Computed values

triclinic MnCl2Br2 (space group P-1), Re incorporated on the Mn sublattice, 1 in 6 by r2SCAN+rVV10 => total spin magnetic moment of the cell 18 Bohr magnetons, highest spin moment of any atom 3.262 Bohr magnetons
monoclinic In5NAs2Sb2 (space group Cm) by DFT (PBEsol) => density of states within about 0.4 eV of the Fermi energy 0.131 states/eV per atom
triclinic AgGa4Al3 (space group P-1), neutral Al vacancy (10-fold site), 32-atom cell by MS1 => density of states within about 0.4 eV of the Fermi energy 0.371 states/eV per atom
monoclinic Hg2Zn6S6TeSe (space group Pm) by Stillinger-Weber (force field) => bulk modulus 84 GPa
cubic MgPtCuIn (space group F-43m), (110) face, 9.0 Å film by r2SCAN+SOC => calculated E_gap 0.00 eV
rhombohedral Ba6IrPt (space group R-3), (11-20) face, 11.4 Å film by r2SCAN+SOC (remark: doubtful: it includes the strain energy of another functional's geometry) => surface energy σ 0.47 J m⁻²
A15 V3Sn (space group Pm-3n), Sb substituting for Sn, 1 in 8 by HSE12s => density of states within about 0.4 eV of the Fermi energy 0.778 states/eV per atom
TiPdNiGa (space group F-43m), (110) surface, 6.4 Å film by r2SCAN meta-GGA => calculated E_gap 0.00 eV
monoclinic La2Fe2P2N (space group C2/m) by DFT (PBEsol) => atomic volume 16.0 Å^3/atom
tetragonal ordered Sc0.625In0.375N (space group P4mm), Pb incorporated on the In sublattice (site 2 of 3), 8.33% Pb by r2SCAN meta-GGA (remark: doubtful) => total spin magnetic moment of the cell 0.474 Bohr magnetons, highest spin moment of any atom 0.078 Bohr magnetons
tetragonal Zr2Pd2AlSb (space group I-42d), (110) face, 4.4 Å film by SevenNet-l3i5 (machine-learned potential) => surface energy σ 1.31 J m⁻²
AuCu2Sn3 (space group P-3m1), In substituting for Sn (site 2 of 3), 1 in 18 by DFT (PBEsol) => energy of substitution -0.02 eV
orthorhombic LaCdGa3 (space group F222) by BEEF-vdW => density of states within about 0.4 eV of the Fermi energy 0.437 states/eV per atom
tetragonal Ta3Ru (space group P4/mmm) by r2SCAN meta-GGA => density of states within about 0.4 eV of the Fermi energy 0.496 states/eV per atom
IrRh2Pt (space group R-3m), (11-20) surface, 12.2 Å film by r2SCAN meta-GGA => average nearest-neighbor distance 2.628 Å, slab thickness between the outermost nuclei 10.75 Å, minimum nearest-neighbour distance 2.551 Å
orthorhombic HfCoSi2 (space group Cmcm) by GAM (remark: doubtful: it includes the strain energy of another functional's geometry) => formation energy from the elements -0.78 eV per atom
tetragonal CrAl2 (space group I41/amd), (001) face, 17.3 Å film by optB86b-vdW => WF 4.65 eV
TaSe3 (space group P21/m), Y substituting for Ta (site 2 of 2), 1 in 8 by HSE06 hybrid DFT (remark: doubtful: it includes the strain energy of another functional's geometry) => energy of substitution -1.08 eV
Nb6Ni7, slab cut parallel to the (10-11) plane, about 8 Å thick, with Ta for the outermost Nb by DFT (PBEsol) => average nearest-neighbor distance 2.489 Å, height difference Δz between the highest and lowest atoms 7.416 Å, nearest-neighbour distance from a substitution site to the rest of the slab 2.504 Å
monoclinic La8AgSn2 (space group C2/m), (010) face, 8.0 Å film by r2SCAN meta-GGA => WF 2.97 eV
A15 Ti3Pt by r2SCAN meta-GGA => density of states within about 0.4 eV of the Fermi energy 1.165 states/eV per atom
monoclinic Ga2NAs (space group Pm), neutral Ga vacancy (site 3 of 6), 24-atom cell, from the pure elements by r2SCAN+D3(BJ) => defect formation enthalpy ΔH_f 2.04 eV
tetragonal WMoSn (space group I4/mmm), neutral Sn vacancy, 30-atom cell by HISS => density of states within about 0.4 eV of the Fermi energy 0.343 states/eV per atom
chalcopyrite silver aluminium selenide by DD-RSH-CAM => calculated width of the largest electronic gap close to E_F 2.824 eV, calculated gap between the highest occupied and lowest unoccupied levels 2.824 eV; vs experiment: band gap 2.55 eV